Calculated properties

Compound  Symmetry  System  observed  Theory  Remark  Result
Ca$_{2}$MnO$_{3}$  Immm  -  -  optB88-vdW+U  -  magnetization M 0.00 Bohr magnetons per atom
Ag$_{2}$CuAl$_{5}$  Cmmm  -  -  EAM (force field)  -  lowest q = 0 optical phonon frequency ν$_{opt}$ (minus sign if imaginary) 58.54 cm-1
AgGaP$_{2}$Se$_{6}$  P$\bar{3}$1c  -0.5% equibiaxial strain in (0001)  -  r²SCAN+D3(BJ)  -  CBM effective mass 0.22 m_e
Co2Pt3Ni2  I4mm  -  -  r2SCAN meta-GGA  -  formation enthalpy -0.08 eV atom⁻¹
orthorhombic FeSi$_{2}$  -  +3% equibiaxial strain in (100)  -  r2SCAN meta-GGA  doubtful: two programs disagree under PBEsol  CBM effective mass 2.75 m_e
AlB3As4  R3m  +3% uniaxial strain along [1-100]  -  HSE06 hybrid DFT  -  cell volume per atom 16.0 Å^3/atom
C$_{2}$N$_{2}$Te$_{3}$  Pnma  pressure: 1 GPa  -  rVV10  -  cell volume per atom 24.1 Å^3/atom
Ni$_{3}$Sn  I4/mmm  -  -  HSE06 hybrid DFT  -  density of states within about 0.2 eV of the Fermi energy 0.359 states/eV per atom; mean carrier speed at the Fermi energy 7.001 10⁵ m/s
VPt  Pm$\bar{3}$m  -  -  WC  -  magnetization M 0.95 Bohr magnetons per atom
BaLaFe$_{2}$O$_{6}$  P4/mmm  -  -  HSE06 hybrid DFT  -  density of states within about 0.2 eV of the Fermi energy 0.059 states/eV per atom; spin polarization near the Fermi level 100 %; highest spin magnetic moment among all atomic sites 3.995 Bohr magnetons
MnFe$_{3}$B$_{4}$  C2/c  -  -  r2SCAN meta-GGA  -  formation enthalpy -0.32 eV atom⁻¹
Li$_{2}$RaGeSe$_{4}$  I$\bar{4}$2m  -2.4% uniaxial deformation along [100]  -  HSE06 hybrid DFT  -  theoretical VBM–CBM gap 2.46 eV
Cu$_{3}$Ag  Pmmn  -  -  PET-OMat-S (machine-learned potential)  without LO-TO splitting  top zone-centre optical mode 217 cm-1
Y$_{6}$FeSb$_{2}$  P$\bar{6}$2m  -  volume 26.85 Å³/atom (diffraction)  GGA-PBEsol  -  cell volume per atom 25.9 Å^3/atom
Mg$_{2}$Cd$_{5}$S$_{5}$Se$_{2}$  R3m  -  -  r2SCAN meta-GGA  -  formation enthalpy -0.96 eV atom⁻¹
rocksalt NpP  -  -  -  MACE-MPA-0 (machine-learned potential)  -  Voigt–Reuss–Hill shear modulus 56.34 GPa; modulus of elasticity (Hill average) 141.1 GPa; C11 255.2 GPa; C12 14.50 GPa; C44 32.02 GPa; Poisson's ratio (Voigt–Reuss–Hill average) 0.252
SrNiAgSi  R3m  on the lattice of SrNiCuSi  -  r2SCAN meta-GGA  -  density of states within about 0.2 eV of the Fermi energy 0.431 states/eV per atom; mean carrier speed at the Fermi energy 6.059 10⁵ m/s
CoNi$_{7}$Si$_{2}$Ge$_{2}$  Pm  -  -  GGA-PBEsol  -  cell volume per atom 11.0 Å^3/atom
Ca2ZrS2Se2  I4/mmm  -  -  r2SCAN meta-GGA  -  cell volume per atom 26.0 Å^3/atom
MgLa$_{2}$Li$_{3}$Al$_{4}$  P$\bar{4}$m2  fixed MgLa$_{2}$Zn$_{3}$Al$_{4}$ cell  -  r2SCAN meta-GGA  -  bulk modulus B$_{0}$ 62 GPa
MoAsO$_{5}$  C2/c  pressure: 4 GPa  -  PET-OMat-S (machine-learned potential)  -  cell volume per atom 12.9 Å^3/atom
Lu6In2O  Fm-3m  -  -  r2SCAN meta-GGA  -  cell volume per atom 23.1 Å^3/atom
TiCr$_{2}$Pt$_{9}$  P4/mmm  -  -  r2SCAN meta-GGA  -  unit-cell edge length a 3.906 Å; unit-cell parameter c 11.71 Å; density 17.72 g/cm^3; ⟨d$_{NN}$⟩ 2.739 Å
Cu$_{8}$Ga  I4/mmm  -  -  PET-OMat-S (machine-learned potential)  -  cell volume per atom 12.1 Å^3/atom